{"formula": "EuF3", "sg": "Pnma", "xc": "r2SCAN+D4", "theoretical band gap [eV]": 0.76}
{"formula": "CsBi3Se5", "sg": "Pnma", "case": "on the r2SCAN+rVV10 structure", "xc": "DD-r2SCANH with r2SCAN's spin-orbit coupling", "theoretical band gap [eV]": 1.07}
{"formula": "sinoite (disilicon dinitride oxide)", "xc": "r2SCANh", "theoretical band gap [eV]": 6.44}
{"formula": "CaPtO₃", "sg": "Cmcm, No. 63", "xc": "LAK", "theoretical band gap [eV]": 1.77}
{"formula": "Tl₂CeP₂S₇", "sg": "P2₁/c, No. 14", "case": "based on the r²SCAN-rVV10 crystal structure", "xc": "LAK", "theoretical band gap [eV]": 1.22}
{"formula": "Ca₅(BO₃)₃F", "sg": "Cm, No. 8", "case": "at the r2SCAN geometry", "xc": "G₀W₀@HSE06", "theoretical band gap [eV]": 7.79}
{"formula": "K₂EuGeSe₅", "sg": "P2₁/c, No. 14", "experiment": "band gap = 1.84 eV (monoclinic)", "xc": "revPBE+D3", "theoretical band gap [eV]": 0.19}
{"formula": "alpha-germanium selenide", "sg": "Pnma, No. 62", "case": "based on the r²SCAN-rVV10 crystal structure", "experiment": "band gap = 1.0 eV (single crystal, optical absorption)", "xc": "r2SCAN0", "theoretical band gap [eV]": 2.15}
{"formula": "α-BaZn₂As₂", "sg": "Pnma, No. 62", "case": "at the r2SCAN geometry", "experiment": "BaZn2As2 (tetragonal ThCr2Si2-type (beta), I4/mmm): band gap = 0.23 eV (ceramic, four-probe dc conductivity)", "xc": "G₀W₀@r2SCAN, plus r2SCAN's shift by spin-orbit coupling", "theoretical band gap [eV]": 0.88}
{"formula": "orthorhombic vanadium pentoxide", "sg": "Pmmn, No. 59", "case": "based on the r²SCAN-rVV10 crystal structure", "experiment": "optical gap = 2.11 eV (orthorhombic Pmmn, powder, 300 K, UV-vis diffuse reflectance)", "xc": "DD-r2SCANH", "theoretical band gap [eV]": 3.73}
{"formula": "perovskite barium stannate", "case": "at the r2SCAN geometry", "experiment": "band gap = 3.0 eV (cubic perovskite, indirect, approximate)", "xc": "G₀W₀@r2SCAN", "theoretical band gap [eV]": 3.04}
{"formula": "lanthanum rhodate", "sg": "Pnma, No. 62", "case": "at the r2SCAN geometry", "experiment": "band gap = 1.35 eV", "xc": "G₀W₀@r2SCAN, plus r2SCAN's shift by spin-orbit coupling", "theoretical band gap [eV]": 1.61}